First-principles data

Task: estimate the r2SCAN+U+rVV10 result for CuFeO(OH)2F [P1].
Answer: V/N 8 Å³ per atom

Task: estimate the r2SCAN+rVV10 result for Ni2TeS2 [P-3, no. 147].
Answer: V/N 18 Å³ per atom

Q: What does DFT-r2SCAN give for ordered Ta0.5Nb0.5C [P6_3/mmc, no. 194]?
A: The V/N is 11 Å³ per atom.

Q: What does r2SCAN+rVV10 give for Tl4SnS3 [P4/ncc]?
A: The V/N is 27 Å³ per atom.
Measurements on Tl4SnS3 (P4/ncc) find a volume of 27.26 Å³/atom (diffraction).

Task: estimate the DFT-r2SCAN result for U3Si [P4_2/mmc, no. 131] (no spin).
Answer: V/N 20 Å³ per atom
Experimentally, U3Si (Pm-3m) has a volume of 20.52 Å³/atom (diffraction).

Task: estimate the DFT-r2SCAN result for Mn3Pd4In [Pmma, no. 51].
Answer: V/N 16 Å³ per atom

Q: What does r2SCAN+U give for CrV3O6 [Ia-3, no. 206]?
A: The V/N is 10 Å³ per atom.

Q: What does DFT-r2SCAN give for ordered In0.5Ga2.5N2 [P-4m2, no. 115]?
A: The V/N is 14 Å³ per atom.

Q: What does DFT-r2SCAN give for Mn6Zn2CN [P4/mmm]?
A: The V/N is 13 Å³ per atom.

Task: estimate the DFT-r2SCAN result for RbNaCoMnSe3 [P-1].
Answer: V/N 29 Å³ per atom

Task: estimate the DFT-HSE06 result for NiSc2O5 [P-1, no. 2].
Answer: V/N 11 Å³ per atom

Q: What does r2SCAN+rVV10 give for ordered InAs0.2P0.8 [R3m, no. 160]?
A: The V/N is 26 Å³ per atom.

Task: estimate the DFT-r2SCAN result for In2MoO6 [P6_3/mcm, no. 193].
Answer: V/N 12 Å³ per atom

Q: What does DFT-r2SCAN give for NiWN2 [P6_3/mmc, no. 194]?
A: The V/N is 10 Å³ per atom.

Q: What does DFT-r2SCAN give for HfMn2C2 [P-3m1]?
A: The V/N is 11 Å³ per atom.

Task: estimate the DFT-r2SCAN result for CsPdF4 [C2/c].
Answer: V/N 17 Å³ per atom

Task: estimate the r2SCAN+rVV10 result for NiGaTe2 [P3m1, no. 156].
Answer: V/N 24 Å³ per atom

Task: estimate the DFT-r2SCAN result for LaBiFe2O6 [Pmn2_1, no. 31].
Answer: V/N 12 Å³ per atom

Q: What does r2SCAN+rVV10 give for Al2GeSiTe6 [P31m]?
A: The V/N is 30 Å³ per atom.

Q: What does DFT-r2SCAN give for Ba8In6O17 [C2/m, no. 12]?
A: The V/N is 18 Å³ per atom.

Q: What does r2SCAN+U give for ScMoO2 [C2/c]?
A: The V/N is 14 Å³ per atom.

Task: estimate the r2SCAN+rVV10 result for IrPtSnSiSb [P-3m1, no. 164] (no spin).
Answer: V/N 19 Å³ per atom

Task: estimate the DFT-r2SCAN result for GdV [P4/nmm, no. 129].
Answer: V/N 24 Å³ per atom

Q: What does DFT-r2SCAN give for Rb2K2ZrPo4 [Pbcn]?
A: The V/N is 48 Å³ per atom.